With r2SCAN, we obtain for TlHF2 in #140 a volume of 15 Å3/atom.

Experimentally, CuSbS2 (Pnma) has a volume of 20.69 Å³/atom (diffraction). Calculations on CuSbS2 (copper antimony disulfide) in #15 with r2SCAN yield a volume of 22 Å3/atom.

With r2SCAN, we obtain for CdCuIrH6 in #5 a volume of 10 Å3/atom.

Calculations on Y4SrSe5 in #166 with r²SCAN+rVV10 yield a volume of 25 Å3/atom.

Calculations on InMgLa3 in #63 with r2SCAN yield a volume of 33 Å3/atom.

In the lab, CsCdAsSe3 (P21/c) shows a volume of 32.15 Å³/atom (296 K, diffraction). Calculations on CsCdAsSe3 in P21/c with r²SCAN+rVV10 yield a volume of 32 Å3/atom.

With r2SCAN, we obtain for NaLiAlTiP3O12 in #5 a volume of 12 Å3/atom.

Calculations on Rb2AgPSe4 in P-1 with r²SCAN+rVV10 yield a volume of 30 Å3/atom.

With r2SCAN, we obtain for AuTa2 in #136 a volume of 18 Å3/atom.

With r2SCAN, we obtain for ZrPt4 in Imma a volume of 16 Å3/atom.

Calculations on Rh5MgY2Si2 in #127 with r2SCAN yield a volume of 16 Å3/atom.

With r2SCAN, we obtain for Co3MgB2 in #181 a volume of 10 Å3/atom.